First-principles data

[DD-r2SCANH] BaCsH₆Ir (space group F4̄3m, #216): calculated direct band gap = 5.548 eV
[HSEsol] MgO₂Zn (space group I4₁/amd, #141), in the MgNiO₂ lattice: calculated direct band gap = 5.451 eV; vs measured: MgO2Zn (alloy, P63mc): band gap = 4.5 eV (film)
[HSE06 hybrid DFT] chalcopyrite BeGeN₂, (001) biaxial strain, ε = +2.4%: calculated direct band gap = 4.226 eV; vs measured: unstrained BeGeN2 (Pmc21): band gap = 4.9 eV (powder, diffuse reflectance)
[r2SCAN50] AlIrMnTa (space group F4̄3m, #216), uniaxial [111] strain of +1.5%, laterally clamped: calculated direct band gap = 3.972 eV, strain energy = 4.960 meV atom⁻¹, uniaxial normal stress (compression negative) = 7.752 GPa
[HSE06 hybrid DFT] As₄BeSi₂Zn (space group I4̄, #82): calculated direct band gap = 1.761 eV
[GLLB-SC] SnSr₂ (space group Fm3̄m, #225), at 2 GPa: calculated direct band gap = 1.230 eV
[HISS+SOC] BaOTeZn (space group P3m1, #156): calculated direct band gap = 2.992 eV, VRH shear modulus G = 21.49 GPa, Hill-averaged Young's modulus = 56.19 GPa, elastic stiffness constant C11 = 95.06 GPa, elastic stiffness constant C12 = 42.89 GPa, elastic stiffness constant C13 = 29.21 GPa
[r2SCAN meta-GGA] YAlO3 (space group P3m1), -3% biaxial strain in the (0001) plane: calculated direct band gap = 4.234 eV